Crystal; Symmetry; System; Method; Remark; Result; experimental value
Mo4Te3S5; Cm; -; PBE+D3(BJ); -; calculated minimum direct band gap 0.920 eV; -
MnRu6Al; P4/mmm; -; PET-OMat-S (machine-learned potential); -; "C44 107.3 GPa; VRH Poisson's ratio 0.323; longitudinal acoustic velocity (polycrystalline average) 5.808 km/s; speed of sound (shear waves, polycrystal) 2.970 km/s; ΘD (elastic) 414.9 K"; -
cubic mercury(II) telluride; No. 216; +1.6% uniaxial strain along [001]; revPBE+D3(BJ); without LO-TO splitting; top zone-centre optical mode 116 cm-1; HgTe (zinc blende, F-43m): highest zone-centre phonon = 116 cm⁻¹ (film, 1.5 K, resonant Raman scattering)
CrMoCSi; R3m; -; r2SCAN; -; calculated band-gap energy 0.00 eV; -
B2 NiSi; Pm-3m; -; PBEsol; -; "average DOS within approximately ±0.2 eV of the Fermi level 0.286 states/eV per atom; avg. Fermi velocity vF 6.875 10⁵ m/s; structural energy difference relative to the P213 form 120.1 meV atom⁻¹"; -
orthorhombic La3NbO7; No. 63; -1.2% biaxial strain in the (001) plane; r2SCAN; -; "lattice constant a 11.05 Å; cell length b 7.465 Å; unit-cell edge length c 7.843 Å; density ρ 6.382 g/cm³; mean nearest-neighbour distance 2.148 Å; shortest Nb nearest-neighbour distance 1.983 Å"; La3NbO7 (Cmcm): a = 11.167, b = 7.629, c = 7.753 Å (diffraction, on the paper's own axes)
tetragonal La2Ag4LiMg; No. 123; -; PBE; -; average DOS within approximately ±0.2 eV of the Fermi level 0.797 states/eV per atom; -
cubic ordered Sc0.25Al0.75N; No. 221; -; r2SCAN; -; volume per atom 9.2 Å3/atom; -
rhombohedral ordered Sn0.5Ge0.5Sb2Te4; No. 166; -; r2SCAN; doubtful: it includes the strain energy of another functional's geometry; formation energy per atom -0.12 eV/atom; -
trigonal CdHg2Se3; No. 156; -; HSE06; -; calculated band-gap energy 0.32 eV; -
AgAsO3; C2/c; +1.8% shear strain between [100] and [010]; PBE; without LO-TO splitting; top zone-centre optical mode 851 cm-1; -
rhombohedral ordered In0.2Ga0.6Al0.2P; No. 160; +1.5% biaxial strain in the (0001) plane; PBEsol; -; "hole effective mass mh* harmonically averaged over directions 0.248 m₀; strain energy per atom 5.081 meV atom⁻¹; average in-plane normal stress (+ tensile, − compressive) 2.504 GPa"; -
cubic indium trifluoride (InF3); No. 221; -2.4% biaxial strain in the (001) plane; r2SCAN; -; calculated band-gap energy 5.11 eV; unstrained InF3 (R-3c): band gap = 8.2 eV
hexagonal LiBaP; No. 189; -; PBEsol; -; "lattice constant a 7.553 Å; unit-cell edge length c 4.522 Å; density ρ 3.908 g/cm³; mean nearest-neighbour distance 2.990 Å; shortest Li nearest-neighbour distance 2.879 Å; distance from lithium to the furthest atom in its first coordination sphere 3.556 Å"; -
trigonal CdCo5O6; No. 156; at 8 GPa; PBEsol; -; magnetization M 1.22 Bohr magnetons per atom; -
SnZrS4; -; ultrathin sheet; PBEsol; -; me* 0.72 m₀; -
orthorhombic Si5C7; No. 38; -; r2SCAN; doubtful: it includes the strain energy of another functional's geometry; formation energy per atom 0.65 eV/atom; -
Pd3Ir; C2/c; -; r2SCAN; -; "density ρ 14.42 g/cm³; mean nearest-neighbour distance 2.695 Å; lattice constant a 9.544 Å; cell length b 5.524 Å; unit-cell edge length c 4.752 Å; lattice angle β of the conventional cell 109.9 degrees"; -
Tl2SbBi; P4/mmm; on the lattice of In2SbBi; LDA; doubtful; avg. Fermi velocity vF 5.509 10⁵ m/s; -
trigonal TaW2CN2; No. 156; -; PBEsol; -; volume per atom 10.4 Å3/atom; -
hexagonal ScI3O9; No. 173; -; PBEsol; -; calculated minimum direct band gap 3.385 eV; band gap = 4.52 eV (UV-vis-NIR optical absorption edge)
tetragonal CoNi3Ge2Si2; No. 99; +0.8% uniaxial strain along [001]; LDA; -; average DOS within approximately ±0.2 eV of the Fermi level 0.228 states/eV per atom; -
InAlSb2; Cm; +1.5% biaxial strain in the (010) plane; PET-MAD-S 1.6 (machine-learned potential); -; volume per atom 32.7 Å3/atom; -
tetragonal SrPbTi2O6; No. 123; +1% biaxial strain in the (001) plane; LDA; -; calculated band-gap energy 1.84 eV; Pb0.5Sr0.5TiO3 (alloy): optical gap = 3.55 eV (film)
orthorhombic ordered In0.25Al0.75P0.25Sb0.25As0.5; No. 38; -; vdW-DF2; -; calculated minimum direct band gap 0.153 eV; -
Sn2Ge2SSe3; Pm; -; HSE06@PBE; -; calculated minimum direct band gap 1.387 eV; -
rock-salt SrTe; Fm-3m; +1% uniaxial strain along [111]; r2SCAN; -; "strain energy per atom 0.360 meV atom⁻¹; uniaxial stress (tension positive) 0.430 GPa"; -
rhombohedral Mg6SSe5; No. 146; -; SevenNet-l3i5 (machine-learned potential); without LO-TO splitting; top zone-centre optical mode 304 cm-1; -
orthorhombic hafnium germanate (HfGeO4); No. 65; +1.5% biaxial strain in the (001) plane; SevenNet-l3i5 (machine-learned potential); -; "strain energy per atom 5.352 meV atom⁻¹; average in-plane normal stress (+ tensile, − compressive) 4.978 GPa"; -
trigonal Sn2GeTe3; No. 164; -; PBE; -; "lattice constant a 4.433 Å; unit-cell edge length c 10.94 Å; density ρ 6.181 g/cm³; mean nearest-neighbour distance 3.118 Å"; -
rhombohedral Y4V3SnO14; No. 166; -; PBE+U; -; magnetization M 0.14 Bohr magnetons per atom; -
tetragonal YScN2; No. 123; -0.8% uniaxial strain along [110]; PBE0; doubtful: the step to a band edge, which was taken from another method's bands, may not hold here; calculated band-gap energy 1.67 eV; -